First-principles data

We ran r2SCAN on rock-salt zirconium mononitride (+2.25% uniaxial strain along [001], other dimensions held) and found that its theoretical E_gap is 0.00 eV. Experiment gives unstrained ZrN (Fm-3m) a band gap of 0 eV (a metal, no gap).

When ordered SrZr₀.₅Ti₀.₅O₃ in No. 123 is calculated with r2SCAN, the theoretical E_gap is 2.26 eV.

When trilithium arsenide in No. 225 is calculated with r²SCAN+D3(BJ), the theoretical E_gap is 1.66 eV.

When ordered W₀.₅Mo₀.₅S₀.₅Se₁.₅ in No. 156 is calculated with B3LYP, the theoretical E_gap is 1.66 eV.